crystal; space group; system; method; result; observed
AlCu3Ti2; No. 65; -; DFT-PBEsol; "cell length a 4.126 Å; b-axis length 12.68 Å; unit cell dimension c 3.115 Å; ρ 6.386 g cm⁻³; mean distance to the closest neighbouring atom 2.543 Å; minimum atomic pair distance r_min 2.495 Å"; -
MoTe8V2W; No. 25; -; rVV10; "cell length a 3.620 Å; b-axis length 13.81 Å; unit cell dimension c 6.330 Å"; -
Ga3Al2PAs4; P1; -; DFT (r2SCAN); "cell length a 3.981 Å; b-axis length 5.627 Å; unit cell dimension c 10.53 Å"; -
Ni2Np; No. 12; -; DFT-PBEsol; "cell length a 8.431 Å; b-axis length 4.868 Å; unit cell dimension c 4.921 Å"; -
InKP; No. 12; Sr at the K position (SrK), 1 of 12 replaced; DFT (r2SCAN); "cell length a 10.90 Å; b-axis length 4.318 Å; unit cell dimension c 7.588 Å; mean dopant–neighbour distance over the 4 closest atoms 3.166 Å; volumetric strain based on volume per atom 0.155 %"; -
As2CdSn2; No. 166; Mg at the Cd position (MgCd), with 25% magnesium; DFT (r2SCAN); "cell length a 4.059 Å; mean dopant–neighbour distance over the 6 closest atoms 2.865 Å; volumetric strain based on volume per atom -0.570 %"; -
Ge2Mo3Si4; No. 139; -; DFT (r2SCAN); "cell length a 3.241 Å; unit cell dimension c 23.83 Å; ρ 7.234 g cm⁻³; mean distance to the closest neighbouring atom 2.600 Å; minimum atomic pair distance r_min 2.559 Å"; -
Al6Co5Ir; No. 12; -; DFT-PBEsol; "cell length a 4.040 Å; b-axis length 12.12 Å; unit cell dimension c 5.714 Å"; -
L12 Ni3Sn; -; W at the Sn position (WSn), 1 of 8 replaced; DFT (r2SCAN); "cell length a 3.676 Å; mean dopant–neighbour distance over the 12 closest atoms 2.532 Å; volumetric strain based on volume per atom -1.019 %"; -
SSeZn2; No. 26; Al at the Zn position (AlZn) (site 3 of 4), 1 of 16 replaced; DFT (r2SCAN); "cell length a 3.929 Å; b-axis length 6.805 Å; unit cell dimension c 12.80 Å; mean dopant–neighbour distance over the 4 closest atoms 2.384 Å; volumetric strain based on volume per atom 1.248 %"; -
GaSeZr; No. 129; S at the Se position (SSe), 1 of 8 replaced; DFT (r2SCAN); "cell length a 3.671 Å; unit cell dimension c 8.560 Å; mean dopant–neighbour distance over the 5 closest atoms 2.757 Å; volumetric strain based on volume per atom -0.874 %"; -
Ca2Ga2O5; No. 46; S at the O position (SO) (6-fold site), 1 of 20 replaced; hybrid DFT (HSE06); "cell length a 14.50 Å; b-axis length 5.750 Å; unit cell dimension c 5.478 Å; mean dopant–neighbour distance over the 2 closest atoms 2.261 Å; volumetric strain based on volume per atom 4.784 %"; -
Ni4O8Sr; No. 166; N at the Ni position (NNi) (site 1 of 2), with 6.25% nitrogen; DFT-PBEsol; "cell length a 5.652 Å; unit cell dimension c 17.54 Å; mean dopant–neighbour distance over the 6 closest atoms 1.984 Å; volumetric strain based on volume per atom 0.235 %"; -
Mg4Pd2Sr; No. 136; Ni at the Pd position (NiPd), 1 of 8 replaced; DFT (r2SCAN); "cell length a 8.317 Å; unit cell dimension c 4.400 Å; mean dopant–neighbour distance over the 6 closest atoms 2.711 Å; volumetric strain based on volume per atom -0.674 %"; -
Cl5NiRb2; No. 107; Sr at the Rb position (SrRb), 1 of 8 replaced; DFT (r2SCAN); "cell length a 7.110 Å; unit cell dimension c 9.201 Å; mean dopant–neighbour distance over the 10 closest atoms 3.217 Å; volumetric strain based on volume per atom -1.561 %"; -
Pb5S3Se2; Fmmm; Te substituting for S (site 1 of 2), 1 in 9; DFT (r2SCAN); "cell length a 6.092 Å; b-axis length 6.124 Å; unit cell dimension c 30.43 Å; mean dopant–neighbour distance over the 6 closest atoms 3.141 Å; volumetric strain based on volume per atom 1.982 %"; -
Pt4S10Sn; No. 2; Rh at the Pt position (RhPt) (site 2 of 2), 1 of 8 replaced; r²SCAN+rVV10; "cell length a 3.574 Å; b-axis length 8.082 Å; unit cell dimension c 10.83 Å; mean dopant–neighbour distance over the 6 closest atoms 2.375 Å; volumetric strain based on volume per atom -3.543 %"; -
chalcopyrite BCuS2; -; Zn at the Cu position (ZnCu), with 10% zinc; DFT (r2SCAN); "cell length a 5.003 Å; unit cell dimension c 9.032 Å; mean dopant–neighbour distance over the 4 closest atoms 2.309 Å; volumetric strain based on volume per atom 0.493 %"; -
AgLa2P4Pd3; No. 115; As at the P position (AsP) (site 3 of 3), with 12.5% arsenic; DFT (r2SCAN); "cell length a 4.385 Å; unit cell dimension c 9.726 Å; mean dopant–neighbour distance over the 5 closest atoms 2.655 Å; volumetric strain based on volume per atom 1.235 %"; -
AuLa5Ru2; No. 69; Co at the Ru position (CoRu), 1 of 8 replaced; DFT (r2SCAN); "cell length a 11.10 Å; b-axis length 11.16 Å; unit cell dimension c 14.14 Å; mean dopant–neighbour distance over the 9 closest atoms 2.992 Å; volumetric strain based on volume per atom -0.516 %"; -
calcium metavanadate (CaV2O6); No. 12; -; DFT-PBEsol; "cell length a 10.32 Å; b-axis length 3.621 Å; unit cell dimension c 7.171 Å; conventional unit cell angle β 102.5 degrees"; a = 10.049, b = 3.671, c = 7.033 Å (powder XRD, on the paper's own axes)
CaCuPtO4; Imma; Cl substituting for O (4-fold site), 1 in 16; DFT (r2SCAN); "cell length a 5.808 Å; b-axis length 6.157 Å; unit cell dimension c 9.980 Å; mean dopant–neighbour distance over the 4 closest atoms 2.610 Å; volumetric strain based on volume per atom -0.353 %"; -
RuO2; P42/mnm; Na substituting for Ru, 1 in 8; DFT (r2SCAN); "cell length a 4.565 Å; unit cell dimension c 3.067 Å; mean dopant–neighbour distance over the 6 closest atoms 2.191 Å; volumetric strain based on volume per atom 2.485 %"; -
α′-CoFe; -; Rh at the Co position (RhCo), 1 of 16 replaced; DFT (r2SCAN); "cell length a 2.847 Å; mean dopant–neighbour distance over the 8 closest atoms 2.516 Å; volumetric strain based on volume per atom 1.273 %"; -